Computed values

[r2SCAN] titanium monosulfide [P-6m2]: ZPE-induced relative change in equilibrium volume = 0.63 % of volume, V(300 K) = 14.99 Å³ per atom, theoretical density at a temperature of 300 K = 4.43 g/cm3, bulk modulus without zero-point or thermal effects = 146 GPa, bulk modulus of elasticity at 0 K = 143 GPa, bulk modulus of elasticity at 300 K = 141 GPa [measured: TiS (P63/mmc): density 4.57 g/cm³ (x-ray); TiS (R-3m): volume 14.86 Å³/atom (diffraction)]